How well do first-principles methods describe CuNi(CN)4 (Cmcm)?

Band gap: calculated: HSE06 3.83 eV; rev-vdW-DF2+U 1.87 eV; r2SCAN+D3(BJ) 1.05 eV; HSE06+D3(BJ) 3.70 eV; PBEsol+SOC 0.40 eV; r2SCAN+rVV10 1.20 eV; rVV10 0.41 eV; CAM-B3LYP 7.07 eV | experiment: 2.7 eV (powder, diffuse reflectance edge)
Highest zone-center phonon (calculated without LO-TO splitting): calculated: r2SCAN+rVV10 2267 cm⁻¹ | experiment: 2209 cm⁻¹ (powder, 295 K, Raman)